Simulation summary

Within DFT-PBEsol, tetragonal CaCu$_2$Se$_4$Sn in I$\bar{4}$2m is found to have an elastic constant C33 of 55.51 GPa, an elastic constant C44 of 9.19 GPa, a Poisson's ratio (Hill average) of 0.419, a longitudinal speed of sound in a polycrystal of 3.694 km/s, a transverse speed of sound in a polycrystal of 1.379 km/s and an elastic Debye temperature of 158.8 K.

tetragonal NbO$_4$Ti in P$\bar{4}$m2 (pressurized to 6 GPa) was studied in DFT-r2SCAN, where its density of states within about 0.2 eV of the Fermi level equals 0.577 states/eV per atom, its spin polarisation near the Fermi level equals 97.32 % and its largest spin moment on one atom equals 0.420 μB.

cubic O$_7$Sc$_2$Ti$_2$ in Fd$\bar{3}$m was studied in MS2 (remark: doubtful), where its hole mass (harmonic mean over directions) equals 1.052 m_e.

Within SevenNet-0 (machine-learned potential), orthorhombic C$_2$MoW in Pmm2 (+1.6% [010] uniaxial strain) is found to have a volume of 10.6 Å³/atom.

rhombohedral Fe$_2$MnNi in R$\bar{3}$m was studied in SevenNet-0 (machine-learned potential), where its lowest optical phonon at the zone centre (negative if imaginary) equals 72.20 cm⁻¹.

orthorhombic Ba$_3$O$_9$SnTi$_2$ in Cmm2 was studied in RPBE (remark: doubtful), where its hole mass (harmonic mean over directions) equals 1.222 m_e.

cubic barium titanium oxide in Pm$\bar{3}$m (+1.5% [110] uniaxial strain) was studied in WC, where its volume equals 12.7 Å³/atom. In experiments on unstrained BaTiO3 (Pm-3m), the volume is 12.86 Å³/atom (diffraction).

monoclinic CN$_2$NbW$_2$ in Cm (Cm-ordered, unlike-pair fraction 44%) was studied in DFT-r2SCAN, where its density of states within about 0.4 eV of the Fermi level equals 0.359 states/eV per atom and its energy relative to the Pm order equals -1.734 meV/atom.